First-principles data

Task: estimate the PET-OMAD-S (machine-learned potential) result for In3Ga2As5 (Cm).
Answer: cell volume per atom 26 Å3/atom

Task: estimate the MACE-MPA-0 (machine-learned potential) result for MgGdGa (P-62m).
Answer: cell volume per atom 23 Å3/atom

Measurements on EuS (Fm-3m) find a volume of 26.58 Å³/atom (diffraction).
Task: estimate the PBEsol result for EuS (Fm-3m).
Answer: cell volume per atom 23 Å3/atom

Task: estimate the PBEsol result for Hf2N2O (Cm).
Answer: cell volume per atom 12 Å3/atom